compound; symmetry; case; method; remark; result; experiment
orthorhombic HgKC2N2I; Cmcm; Al on the Hg site (Al_Hg), site fraction 1/6; DFT (r2SCAN); -; substitutional energy 0.02 eV; -
tetragonal Zn3IrSc4; P4/mmm; W on the Sc site (W_Sc), site fraction 1/16; DFT (PBEsol); -; density of states N(E) averaged over approximately EF ± 0.4 eV 0.623 states/eV per atom; -
CsRbCd2P2; C2/m; -; hybrid DFT (HSE06); -; volume 31.7 Å³ per atom; -
orthorhombic Ga3Au4Ba2Sb; C222; K on the Ba site (K_Ba), site fraction 1/6; DFT (PBEsol); -; "cell parameter a 6.666 Å; cell parameter along the b axis 6.681 Å; unit-cell edge length c 10.35 Å; mean dopant–neighbour distance over the 18 closest atoms 3.571 Å; volume change per atom -0.298 %"; -
rhombohedral AlInPSb; R3m; neutral vacancy on the P sublattice (V_P) (next to 3 Al and 1 In), supercell size: 32 atoms; r2SCAN+D3(BJ)-ATM; doubtful: the moment doesn't fit the electron count, so bands are partly filled on this k-mesh; computed HOMO-LUMO gap 0.000 eV; -
cubic strontium nitride fluoride(001) surface; Fd-3m; 13.2-Å-thick slab; vdW-DF2; doubtful: it includes the strain energy of another functional's geometry; surface energy 0.53 J/m2; -
trigonal TaMo2VS8; P3m1; neutral vacancy on the S sublattice (v_S) (site 6 of 8), supercell size: 36 atoms; rVV10; doubtful; "spin polarisation in the vicinity of the Fermi level -16.01 %; net spin magnetic moment per cell 3.692 μB"; -
monoclinic FrAsSe3(100) surface; P21; 14.8-Å-thick slab; DFT (r2SCAN); -; computed lowest direct bandgap 0.945 eV; -
tetragonal Co4VTi3; P4/mmm; Mg on the Ti site (Mg_Ti) (14-fold site), site fraction 1/12; DFT (r2SCAN); -; "density of states N(E) averaged over approximately EF ± 0.4 eV 0.598 states/eV per atom; spin polarisation in the vicinity of the Fermi level 69.49 %; maximum local spin moment 1.389 μB"; -
trigonal Zr2HfSe3Te3; P3m1; neutral vacancy on the Zr sublattice (V_Zr) (next to 3 Se and 3 Te), 36-atom cell, chemical potentials of the pure elements; SevenNet-0 (machine-learned potential); doubtful: it includes the strain energy of another functional's geometry; defect formation enthalpy ΔHf 3.40 eV; -
trigonal Cu2CaSrP2; P-3m1; neutral vacancy on the Cu sublattice (V_Cu), 24-atom cell, chemical potentials of the pure elements; AM05; doubtful: it includes the strain energy of another functional's geometry; defect formation enthalpy ΔHf 0.70 eV; -
monoclinic Mo3Zr2Ge4(010) surface; P21/c; 10.2-Å-thick slab; vdW-DF2; -; electron work function 3.65 eV; -
ZnIn2; Fm-3m; Sn substituting for In, 1 in 16; DFT (PBEsol); -; substitutional energy 0.05 eV; -
tetragonal K2Rb2OBr2; I4/mmm; neutral vacancy on the O sublattice (V_O), supercell size: 35 atoms; SCAN0; -; computed widest band gap in the vicinity of the Fermi level 1.811 eV; -
orthorhombic CoTiGeSi(100) surface; Pmn21; 7.6-Å-thick slab; DFT (PBEsol); -; surface energy 1.63 J/m2; -
cubic SnF3(001) surface; Fm-3m; 4.3-Å-thick slab; DFT (r2SCAN); -; surface energy 0.27 J/m2; -
tetragonal Nb2HfCN2(110) surface; I4mm; 6.7-Å-thick slab; hybrid DFT (HSE06); -; density of states N(E) averaged over approximately EF ± 0.2 eV 0.221 states/eV per atom; -
monoclinic ordered Cd0.5Hg0.5Se(010) surface; Cm; 10.8-Å-thick slab; Stillinger-Weber (force field); -; surface energy 0.66 J/m2; -
trigonal LaBSiO5; P31; -; DFT (r2SCAN); -; "cell parameter a 6.846 Å; unit-cell edge length c 6.801 Å"; a = 6.815, c = 6.758 Å (diffraction)
Ge2SbTe3; P21/m; -; rVV10; -; formation enthalpy -0.01 eV atom⁻¹; -
tetragonal Al3Ti2(110) surface; P4/m; 17.7-Å-thick slab; DFT (r2SCAN); -; electron work function 3.75 eV; -
rhombohedral Ir4In3YO14; R-3m; -; DFT (r2SCAN); -; magnetic moment per atom 0.09 Bohr magnetons per atom; -
hexagonal Al3NiCa3Si2(10-10) surface; P-62m; 17.7-Å-thick slab; DFT (r2SCAN); -; electron work function 3.01 eV; -
Y2Fe3Al; P63/mmc; neutral Y-on-Fe antisite, 36-atom cell, from the pure elements; PET-OMat-S (machine-learned potential); -; defect formation enthalpy ΔHf 1.73 eV; -